Benchmark for TbTl (Pm-3m)

### Volume
| source | value | notes |
|---|---|---|
| r²SCAN+rVV10 | 26.64 Å³/atom | calculated |
| r2SCAN meta-GGA | 27.01 Å³/atom | calculated |
| experiment | 26.58 Å³/atom | diffraction |